Computed values

Within HSE06, CdSn₂Se₃ [No. 164] is found to have a computed bandgap of 0.28 eV. Within r²SCAN, Ti₂WC₃ [No. 194] is found to have a computed bandgap of 0.00 eV. Zr5Te2 [I4/mmm] was studied in r2SCAN+D4, where its computed bandgap equals 0.00 eV. Within r2SCAN+rVV10, TlScS2 [P-3m1] is found to have a computed bandgap of 0.29 eV. Experimentally, TlScS2 (P63/mmc) has a band gap of 1.51 eV (optical). Within r²SCAN, WMnP₂ [No. 164] is found to have a computed bandgap of 0.00 eV. TaO(AsO4) [P4/n] was studied in r²SCAN, where its computed bandgap equals 4.16 eV. Within DD-RSH-CAM with spin-orbit coupling, γ′-GaSe [R-3m] is found to have a computed bandgap of 2.11 eV. Measurements on GaSe (phase not stated) find a band gap of 2.01 eV. Within HSE06, K2CaZrO4 [C2/m] is found to have a computed bandgap of 4.96 eV.